First-principles data

tetragonal BaRh2B2 (space group No. 139) by DFT (r2SCAN) → crystallographic density Dx 6.93 g cm⁻³, formation energy with respect to competing phases -44 meV/atom, cohesion energy 5.64 eV/atom, total DOS at the Fermi energy 0.22 per eV per atom
moncheite (PtTe2) by optB88-vdW → volume 25.9 Å³ per atom; vs observed: volume = 24.43 Å³/atom (diffraction)
orthorhombic Li2PtO2 (space group No. 71), (010) slab by DFT (r2SCAN) → surface energy σ 0.76 J m⁻²
monoclinic Nb6C5 (space group No. 12), (131) slab by DFT (r2SCAN) (remark: on (131), N next to Nb, H to C and Nb) → r2SCAN activation energy for dissociation of adsorbed NH3 1.25 eV, Ea(NH3(g) dissociative adsorption, r2SCAN) 0.24 eV, ETS(NH3 dissociation, r²SCAN) 0.237 eV
orthorhombic TiIrSi (space group No. 62), face: (1 0 0), rich: Si by DFT (r2SCAN) → surface energy of the most stable (100) termination in the Si-rich limit 1.50 J m⁻², work function of the most stable (100) termination in the Si-rich limit 4.95 eV
orthorhombic SrCuGe3 (space group No. 65) by DFT (r2SCAN) → crystallographic density Dx 5.98 g cm⁻³, formation energy with respect to competing phases 74 meV/atom, cohesion energy 3.77 eV/atom, total DOS at the Fermi energy 0.32 per eV per atom
cubic Ta3Rh (space group No. 223), (111) slab by DFT (r2SCAN) → surface energy σ 2.93 J m⁻²
monoclinic NbO2F (space group No. 9), neutral oxygen vacancy by DFT (r2SCAN) → change in total supercell magnetisation on introducing a vacancy 0.00 μ_B
tetragonal AgCuAl2S4 (space group No. 82), (102) slab by DFT (r2SCAN) → surface energy σ 0.64 J m⁻²
orthorhombic Ti2B3 (space group No. 63), (010) slab by DFT (r2SCAN) → electron work function 3.77 eV
tetragonal Cr2MnFeAl2 (space group No. 99) by DFT (r2SCAN) → K0 98 GPa
tetragonal ScZr2Ga2 (space group No. 127), (310) slab by DFT (r2SCAN) → surface energy σ 1.70 J m⁻²
Tb4Zn5Ge6 (space group Cmc21) by RPBE (remark: −0.54 eV on another face) → RPBE adsorption energy of H relative to that of CH3 -0.75 eV
tetragonal Nd5CSe4 (space group No. 87) by r²SCAN+rVV10 → crystallographic density Dx 6.94 g cm⁻³, formation energy with respect to competing phases 24 meV/atom, total DOS at the Fermi energy 0.43 per eV per atom
B2 IrGa, (110) slab by DFT (r2SCAN) → ΔE_CO* (r2SCAN) -1.96 eV
trigonal HfTa2C3 (space group No. 164) by DFT (r2SCAN) → elongation ratio of the Wulff shape 1, flatness of the Wulff construction 1.001, dominant facet family's share of the equilibrium crystal shape (ECS) area 100 %, mean surface energy of the equilibrium morphology 1.79 J m⁻², energy of formation of a 5 nm nanocrystal -0.661 eV/atom, sphericity of the Wulff shape 0.81